Within DFT (PBE), hexagonal WO3 (P6/mmm) is found to have a D_calc of 6.309 g cm⁻³, an avg. NN distance rNN of 1.913 Å, a cell length a of 7.436 Å, a lattice constant c of 3.823 Å and a shortest interatomic distance involving W of 1.911 Å. When WO3 (P6/mmm) is measured, a = 7.298, c = 3.899 Å (powder, diffraction). When WO3 (P21/c) is measured, the density is 7.16 g/cm³.
In2Ga3Sb5 (Imm2) (-3.6% uniaxial strain along [100]) was studied in DFT (PBEsol), where its strain energy Es equals 9.272 meV/atom and its longitudinal stress in uniaxial tension (+) or compression (−) equals -2.611 GPa.
Within DFT (PBEsol), the Pt-Fe compound PtFe3 (No. 166) is found to have a D_calc of 11.94 g cm⁻³, an avg. NN distance rNN of 2.501 Å, a cell length a of 2.679 Å, a lattice constant c of 24.35 Å and an average distance from the Fe site to its 12 nearest neighbors of 2.599 Å.
Cs2MoCl6 (caesium hexachloromolybdate(IV)) (No. 225) was studied in DFT (LDA), where its calculated band gap equals 0.0 eV.
Within DFT (r2SCAN), vanadium molybdenum nitride (VMoN2) (No. 123) (remark: doubtful) is found to have a ΔEf of -0.7 eV/atom.
Within DFT (r2SCAN), GaBP2 (No. 160) (+2% biaxial strain parallel to (0001)) is found to have a V/N of 17 Å^3/atom.
gold aluminum molybdenum oxide (AuAlMo2O8) (No. 3) was studied in DFT (PBE), where its conduction-band effective mass equals 1.94 m_0.
A 2D sheet of MoS2 (molybdenum(IV) sulfide) (uniaxial ΔL/L0 = +0.8% along the in-plane direction orthogonal to a shortest lattice vector) was studied in DFT (PBEsol), where its softest optical mode frequency at q = 0 (negative if unstable) equals 284.3 cm^-1.
Within DFT (PBE), rock-salt scandium monosulphide is found to have a V/N of 18 Å^3/atom. As measured, it has a volume of 17.23 Å³/atom (diffraction).
gallium aluminum nitride (GaAlN2) (No. 156) (+4.5% shear, axes [11-20] and [1-100]) was studied in PBE0@PBE, where its calculated Eg^dir equals 4.886 eV.
rubidium potassium chloride (RbKCl2) (No. 123) (-2.4% [001] uniaxial strain, lateral dimensions fixed) was studied in PBE+SOC, where its calculated band gap equals 4.9 eV.
Zr4Cr3N7 (C2/m) was studied in hybrid DFT (HSE06), where its magnetic moment per atom equals 0.6 μ_B/atom.